We ran r2SCAN meta-GGA on a lead-on-copper substitution (PbCu) in Cu2Ga2STe3 (C2) (1-in-8 replacement) and found that its lattice constant a is 13.11 Å, its b is 6.009 Å, its c-axis length is 5.819 Å, its average distance from the impurity site to its closest neighbour is 2.882 Å and its ΔV/V (per-atom volumes) is 3.890 %.
We ran r2SCAN meta-GGA on Nb substituting for Pd in L12 PdCu3 (Pm-3m) (1 in 8) and found that its lattice constant a is 3.684 Å, its average bond length at the dopant site (12 nearest neighbors) is 2.619 Å and its ΔV/V (per-atom volumes) is 0.988 %.
We ran r2SCAN meta-GGA on Ta substituting for Nb in Nb2MoNi (P4/mmm) (1 in 16) and found that its lattice constant a is 3.217 Å, its c-axis length is 6.018 Å, its average bond length at the dopant site (14 nearest neighbors) is 2.862 Å and its ΔV/V (per-atom volumes) is 0.212 %.
We ran r2SCAN meta-GGA on Ru2AlP (Cmcm) and found that its lattice constant a is 3.080 Å, its b is 11.93 Å, its c-axis length is 5.858 Å, its theoretical density is 8.025 g/cm3, its average distance from each atom to its closest neighbor is 2.416 Å and its shortest interatomic distance d_min is 2.348 Å.
We ran r2SCAN meta-GGA on As substituting for Sb (9-fold site) in Pd2Sb (Cc) (1 in 12) and found that its lattice constant a is 3.456 Å, its b is 17.45 Å, its c-axis length is 6.935 Å, its average bond length at the dopant site (9 nearest neighbors) is 2.663 Å and its ΔV/V (per-atom volumes) is -0.908 %.
As measured, Mo3Si (Pm-3n) has a = 4.89 Å. When Cr3Si-type Mo3Si is calculated with r2SCAN meta-GGA, the lattice constant a is 4.883 Å.
We ran r2SCAN meta-GGA on Ga5AlAs5Sb (Pm) and found that its lattice constant a is 7.040 Å, its b is 4.064 Å and its c-axis length is 9.955 Å.
We ran r2SCAN meta-GGA on V2NbTa2C5 (vanadium niobium tantalum carbide) (R3m) and found that its lattice constant a is 3.086 Å and its c-axis length is 37.47 Å.
We ran r2SCAN+D3(BJ) on WMoTe4 (tungsten molybdenum telluride) (Pmn21) and found that its lattice constant a is 3.495 Å, its b is 6.293 Å and its c-axis length is 14.16 Å.
We ran r2SCAN meta-GGA on a phosphorus-on-germanium substitution (PGe) (site 4 of 4) in Sn5Ge7 (tin germanide) (P-4m2) (1-in-14 replacement) and found that its lattice constant a is 4.291 Å, its c-axis length is 18.14 Å, its average bond length at the dopant site (4 nearest neighbors) is 2.624 Å and its ΔV/V (per-atom volumes) is 0.088 %.
We ran r2SCAN meta-GGA on HfTi4C5 (hafnium titanium carbide) (I4/mmm) and found that its lattice constant a is 3.118 Å, its c-axis length is 21.93 Å, its theoretical density is 6.695 g/cm3, its average distance from each atom to its closest neighbor is 2.147 Å and its shortest interatomic distance d_min is 2.131 Å.
We ran r2SCAN meta-GGA on an antimony-on-tin substitution (SbSn) in SnGe2Si5 (Amm2) (dopant: Sb, 12.5%) and found that its lattice constant a is 3.966 Å, its b is 7.978 Å, its c-axis length is 11.31 Å, its average bond length at the dopant site (4 nearest neighbors) is 2.584 Å and its ΔV/V (per-atom volumes) is -0.044 %.
We ran r2SCAN meta-GGA on a tungsten-on-chromium substitution (WCr) (8-fold site) in Mo4Cr3 intermetallic (I4/mmm) (1-in-15 replacement) and found that its lattice constant a is 3.042 Å, its c-axis length is 21.24 Å, its average bond length at the dopant site (8 nearest neighbors) is 2.657 Å and its ΔV/V (per-atom volumes) is 1.018 %.
We ran r2SCAN meta-GGA on a platinum-on-palladium substitution (PtPd) (next to 4 Ag and 8 Pd) in HfPd6Ag intermetallic (P4/mmm) (1-in-24 replacement) and found that its lattice constant a is 3.976 Å, its c-axis length is 7.931 Å, its average bond length at the dopant site (12 nearest neighbors) is 2.825 Å and its ΔV/V (per-atom volumes) is -0.041 %.
We ran r2SCAN meta-GGA on ZrPd6Sb (P4/mmm) and found that its lattice constant a is 5.681 Å, its c-axis length is 3.997 Å, its theoretical density is 10.96 g/cm3, its average distance from each atom to its closest neighbor is 2.809 Å and its average distance from Zr to its 12 nearest neighbors is 2.819 Å.
We ran r2SCAN meta-GGA on Y3In3ZrTe8 (yttrium indium zirconium telluride) (R-3m) and found that its lattice constant a is 8.663 Å and its c-axis length is 24.17 Å.